First-principles data

crystal  space group  case  method  remark  result  experiment
Ba2Bi2O7  Imma, no. 74  strontium on the barium site (Sr_Ba) (site 2 of 2), 1 in 8  GGA-PBEsol  doubtful: the average over energy may be far from the value at the Fermi level itself, and can even change the other way  electronic density of states near the Fermi level (within about 0.4 eV) 0.167 states/eV per atom  -
Hf2PtSe3Te3  -  sulfur on the selenium site (S_Se) (site 2 of 3) in a sheet, 1 in 9  optB86b-vdW  doubtful  EA 4.59 eV  -
Ta5Ti3C8  C222, no. 21  -  r²SCAN  -  electronic density of states near the Fermi level (within about 0.4 eV) 0.288 states/eV per atom  -
TiCr2  Fd-3m  Si substituting for Cr, 1 in 16  r²SCAN+rVV10  -  electronic density of states near the Fermi level (within about 0.4 eV) 0.760 states/eV per atom  -
BaPbF6  R-3  -  r²SCAN  -  average volume per atom 15.0 Å³ per atom  BaPbF6 (R-3m): volume 15.08 Å³/atom (diffraction)
Y6AuSe5(010) surface  C2/m, no. 12  12.1 Å film  GGA-PBEsol  -  work function φ 2.87 eV  -
Ag5Al  -  (10-10) film, about 9 Å thick ({11-20} on the underlying hexagonal axes), with Au for the outermost Ag  vdW-DF3-opt1  -  electronic density of states near the Fermi level (within about 0.2 eV) 0.341 states/eV per atom  -
LaTa2Fe3(110) surface  P4/mmm, no. 123  10.7 Å film  GGA-PBEsol  -  electronic density of states near the Fermi level (within about 0.2 eV) 1.126 states/eV per atom; spin polarization near the Fermi level -34.46 %; largest local magnetic moment (spin contribution) 1.117 Bohr magnetons  -
K2HN3C3O3  Cmcm, no. 63  neutral native hydrogen interstitial (H_i), 24-atom cell  r²SCAN+rVV10  -  net spin magnetization integrated over the cell 1 Bohr magnetons; largest local magnetic moment (spin contribution) 0.323 Bohr magnetons  -
Ba2SrTaO6(010) surface  C2/m, no. 12  9.1 Å film  DFT-LDA  -  computed energy band gap 0.00 eV  -
CoCuIn2  P4/mmm, no. 123  neutral indium antisite on the copper site (In_Cu), 32-atom cell  r²SCAN  -  electronic density of states near the Fermi level (within about 0.4 eV) 0.304 states/eV per atom; net spin magnetization integrated over the cell 0.000 Bohr magnetons; largest local magnetic moment (spin contribution) 1.198 Bohr magnetons  -
V5Se4  I4/m, no. 87  silicon on the vanadium site (Si_V) (12-fold site), 6.67% Si  GGA-PBEsol  -  electronic density of states near the Fermi level (within about 0.4 eV) 0.850 states/eV per atom  -
Ga3SeS2  Cm, no. 8  2D slab, 2 layers  r²SCAN+D3(BJ)  -  average nearest-neighbor distance 2.362 Å; thickness between the outermost atoms 12.55 Å; average spacing between neighboring layers 7.845 Å  -
Zr2TiS6  -  neutral vacancy on the sulfur sublattice (V_S) (next to 2 Ti and 1 Zr) in a sheet, 27-atom cell  HISS  doubtful  computed largest eigenvalue gap in the neighborhood of the Fermi level 1.216 eV; computed HOMO-LUMO energy gap ΔE_HL 1.216 eV  -
Ru2CuAl6(100) surface  C2/m, no. 12  16.7 Å film  BLYP  doubtful: it includes the strain energy of another functional's geometry  specific surface energy 0.87 J/m^2  -
CaMg5Y4  P4/mmm, no. 123  -  r²SCAN+D3(BJ)  -  electronic density of states near the Fermi level (within about 0.4 eV) 0.920 states/eV per atom  -